Calculated properties

## Ruddlesden-Popper O4Sr2Ti [I4/mmm], pressurized to 4 GPa
PET-OMat-S (machine-learned potential) results
volume: 13.5 Å³ per atom
measured: O4Sr2Ti (I4/mmm) at ambient pressure: volume 13.58 Å³/atom (diffraction)

## trigonal F6Rb2Sn [P-3m1]
PBE results
volume: 18.2 Å³ per atom